First-principles data

crystal & symmetry & system & theory & computed bandgap energy [eV] & lab value \\
\hline
C12H36Cl12O6S6Tc3 & P-1 & - & HSE06 hybrid DFT & 3.13 & - \\
Au2GeSe3 & Cmc2_1 & (100) plane strained biaxially by +1.5% & DFT-LDA & 1.04 & - \\
beta-Li3PO4 & - & ε_[100] = -2%, uniaxial & TPSSh & 7.36 & unstrained Li3PO4 (Pnma): optical gap = 8.37 eV (single crystal, 78 K, optical absorption edge at K = 100 cm-1) \\
Mo4CuGeC2 & P-6m2 & cell parameters taken from Mo4AuGeC2 & r2SCAN meta-GGA & 0.00 & - \\
C7H7BrN2S & P-1 & under 3 GPa & DD-RSH-CAM & 5.43 & - \\
ScBiS3 & P-1 & - & HSE06 hybrid DFT & 2.21 & - \\
ordered GaTe0.25Se0.75 & P6_3mc & ε_[1-100] = +1%, uniaxial & HSE06@PBE & 0.99 & - \\
AsS2 & C2/m & - & evGW0@PBEsol & 1.46 & - \\
Co3GeTe4 & I-42m & spin-restricted & DFT-LDA & 0.00 & - \\
C6H2B2Cl2Se4 & P-1 & at 2 GPa & rVV10 & 2.48 & - \\
ZrCo2Al & Pm-3m & - & HSE06 hybrid DFT & 0.00 & - \\
Ag2SbGaSe4 & C2 & - & HSE06 hybrid DFT & 1.39 & - \\
ScGeSbSe4 & R3m & (0001) plane strained biaxially by +1.6% & optB86b-vdW & 0.20 & - \\
Rh4AgCu & Amm2 & - & HISS & 0.00 & - \\
S & P2_1/c & (100) plane strained biaxially by -3.6% & r2SCAN+D3(BJ) & 2.46 & unstrained S (Fddd): band gap = 2.6 eV (300 K) \\
SnGe4Se3Te2 & I4mm & (110) plane strained biaxially by +2% & HSEsol & 0.62 & - \\